According to DFT (PBEsol), TaWSe4 in Pmmn (remark: doubtful) has a density of states N(E) averaged over approximately EF ± 0.4 eV of 0.451 states/eV per atom.
According to DFT (PBEsol), rammelsbergite (nickel diarsenide) in Pnnm has a volume of 16 Å^3/atom. In the lab, it shows a volume of 16.29 Å³/atom (diffraction).